{"compound": "orthorhombic Pb5In7", "space_group": "Pmm2", "system": "(001) biaxial strain, ε = +1.5%", "method": "r2SCAN+SOC", "average DOS within approximately ±0.4 eV of the Fermi level [states/eV per atom]": 0.461, "mean biaxial stress (tension positive) [GPa]": 0.562}
{"compound": "Hf4NbGa3", "space_group": "I4/mmm", "method": "SG4", "atomic volume [A^3/atom]": 18.1}
{"compound": "Cs6TaNbTe8", "space_group": "P-43m", "method": "SCAN", "m_h* (harmonic average over directions) [mₑ]": 1.119}
{"compound": "monoclinic Sn3CdPb2S6", "space_group": "C2/m", "method": "HSE06", "calculated minimum direct band gap [eV]": 0.747, "median photon energy of the optical transitions [eV]": 2.983}
{"compound": "Rh3Pt4", "space_group": "Immm", "system": "-1.2% uniaxial strain along [001]", "method": "r²SCAN", "average DOS within approximately ±0.2 eV of the Fermi level [states/eV per atom]": 1.716, "E(ε) − E(0) [meV atom⁻¹]": 1.944, "uniaxial normal stress (compression negative) [GPa]": -3.759}
{"compound": "rhombohedral Tl4Rh3", "space_group": "R-3m", "method": "GGA-PBEsol", "optical reflectivity at a wavelength of 589 nm [%]": 50.64, "index of refraction at 589 nm": 2.896, "extinction coefficient κ (λ = 589 nm)": 2.879, "index of refraction at 193 nm": 1.191, "extinction coefficient κ (λ = 193 nm)": 1.974}
{"compound": "rhombohedral SnGe3Si10", "space_group": "R3m", "system": "(0001) biaxial strain, ε = +2%", "method": "r²SCAN", "ε_⊥ (normal to the (0001) plane) [%]": -0.747}
{"compound": "VMo2S4", "space_group": "C2/m", "expt.": "volume = 16.03 Å³/atom (diffraction)", "method": "SevenNet-l3i5 (machine-learned potential)", "atomic volume [A^3/atom]": 16.3}
{"compound": "trigonal Ga4NP2As", "space_group": "P3m1", "system": "cell parameters taken from Al4NP2As", "method": "HSE06", "average DOS within approximately ±0.2 eV of the Fermi level [states/eV per atom]": 0.026}
{"compound": "In3Al3PSb5", "space_group": "Pmm2", "method": "r²SCAN", "remark": "doubtful: it includes the strain energy of another functional's geometry", "ΔE_f [eV per atom]": 0.08}
{"compound": "orthorhombic chromium diboride (CrB2)", "space_group": "Cmmm", "system": "parallel magnetic moments", "expt.": "CrB2 (hexagonal C32 (AlB2-type), P6/mmm): ordered moment = 0.5 μB (single crystal, for Cr, neutron scattering)", "method": "MGGAC", "largest atomic spin magnetic moment [μ_B]": 2.111}
{"compound": "orthorhombic carbon bisulfide (CS2)", "space_group": "Cmce", "system": "under 0.5 GPa pressure", "method": "TM", "calculated band gap [eV]": 2.89}